Simulation summary

## tetragonal Sr2ZrTiO6 (space group P4/mmm, #123), P4/mmm atomic arrangement with 67% mixed pairs
PET-OMat-S (machine-learned potential) results
volume: 13.4 A^3/atom

## trigonal Cu2AuIn2 (space group P3m1, #156), biaxial ε∥ = -1%, (10-10) plane
PET-OMAD-S (machine-learned potential) results
elastic strain energy: 1.571 meV atom⁻¹
⟨σ∥⟩ (tension positive): -1.435 GPa

## PtReS4 (space group P2/m)
PBE results
calculated electronic band gap: 0.00 eV

## monoclinic VPt3Se8 (space group P2/m, #10)
PBE+D3(BJ) results
cell parameter a: 5.082 angstrom
lattice parameter b: 3.685 angstrom
c-axis length: 12.84 angstrom
theoretical density: 8.753 g/cm^3
average nearest-neighbor distance: 2.517 angstrom
angle β between the conventional lattice vectors a and c: 90.34 deg

## orthorhombic Pb2SnTiO6 (space group Amm2, #38), biaxial ε∥ = +0.5%, (001) plane
PBEsol results
elastic strain energy: 0.386 meV atom⁻¹
⟨σ∥⟩ (tension positive): 1.050 GPa

## VS2, two-dimensional structure, +2% in-plane biaxial strain
HSE06 results
CBM depth below vacuum: 6.12 eV

## InB5Al2N8 (space group I-4m2)
PBEsol results
theoretical density: 4.281 g/cm^3
average nearest-neighbor distance: 1.654 angstrom
cell parameter a: 5.606 angstrom
c-axis length: 8.265 angstrom
average B-site bond length (4 nearest neighbors): 1.662 angstrom

## Sr2TiNbO6 (space group P4/mmm)
MACE-MPA-0 (machine-learned potential) results
volume: 13.0 A^3/atom

## rhombohedral ordered InP0.5Sb0.5 (space group R3m, #160), in the In2PAs lattice
PBEsol results
average nearest-neighbor distance: 2.531 angstrom
average Sb-site bond length (4 nearest neighbors): 2.679 angstrom

## AlB4N3As2 (space group Cm), at 3 GPa
GFN1-xTB (tight binding) results
remark: doubtful: it relaxed to a cell whose proportions differ from the given one's by over 8%
volume: 11.5 A^3/atom

## rhombohedral Ga3Al2N2As3 (space group R3m, #160)
MACE-MPA-0 (machine-learned potential) results
volume: 17.8 A^3/atom

## rhombohedral Sc4IrPtGa2 (space group R-3m, #166), biaxial ε∥ = -0.8%, (0001) plane
PBEsol results
cell parameter a: 4.584 angstrom
c-axis length: 22.78 angstrom
theoretical density: 8.488 g/cm^3
average nearest-neighbor distance: 2.808 angstrom
min. Sc–1NN distance: 2.804 angstrom
maximum first-shell Sc–neighbour separation r_max: 2.872 angstrom

## trigonal ordered In0.5Ga0.5P (space group P3m1, #156), under biaxial strain of +1.6% in the (0001) plane, other dimensions fixed
GFN1-xTB (tight binding) results
elastic strain energy: 6.063 meV atom⁻¹
⟨σ∥⟩ (tension positive): 2.437 GPa

## FeCo2Pd (space group Pmm2)
EAM (force field) results
B0: 166 GPa

## B2 W0.5Mo0.5 (space group Pm-3m, #221), uniaxial strain ∥ [111]: -1.5%
PBEsol results
volume: 15.4 A^3/atom

## TiO2-II (space group Pbcn, #60), uniaxial strain ∥ [001]: +0.8%
optB88-vdW results
directional harmonic mean hole mass ⟨1/mh*⟩⁻¹: 1.097 m_e
elastic strain energy: 0.537 meV atom⁻¹
applied uniaxial stress (σ > 0 for tension): 2.070 GPa
measured: unstrained TiO2 (anatase, I41/amd): hole mass 0.8 m_e (298 K)

## cubic Li3Sb
GW (G₀W₀@PBE) results
calculated lowest direct bandgap: 3.236 eV
measured: Li3Sb (Fm-3m): smallest direct gap 3.1 eV (film, optical)

## orthorhombic Ba2TiPbO6 (space group Amm2, #38), under biaxial strain of +3% in the (001) plane, other dimensions fixed
TPSS results
directional harmonic mean hole mass ⟨1/mh*⟩⁻¹: 1.307 m_e

## tetragonal Fe7PtPd6 (space group P4/mmm, #123), biaxial ε∥ = -0.75%, (001) plane
SevenNet-l3i5 (machine-learned potential) results
volume: 14.0 A^3/atom

## tetragonal HfZr2NbO8 (space group P-42m, #111), pressure: 7.5 GPa
PBEsol results
remark: doubtful
DOS within ~0.4 eV of EF: 0.348 states/eV per atom

## orthorhombic TiGeO4 (space group Cmmm, #65)
PBE results
remark: doubtful
mean clamped-ion dielectric constant: 6.029
static refractive index n(0) averaged over directions: 2.455

## tetragonal CdGa2O4 (space group I-4, #82)
MACE-MPA-0 (machine-learned potential) results
formation energy: -1.77 eV atom⁻¹
measured: CdGa2O4 (Fd-3m): formation enthalpy -324.1 kcal/mol (298 K)

## InB5N6 (space group P-62m)
PBE+D3(BJ) results
electron effective mass: 1.00 m_e

## Heusler TiCo2Mn, sheared by +3.6% between the [110] and [001] axes
rSCAN results
remark: doubtful
DOS within ~0.2 eV of EF: 0.359 states/eV per atom
mean magnitude of the group velocity on the Fermi surface: 3.871 10⁵ m/s
spin polarization near the Fermi level: 78.91 %
largest atomic spin magnetic moment: 3.283 Bohr magnetons
elastic strain energy: 5.109 meV atom⁻¹
shear stress component: 4.465 GPa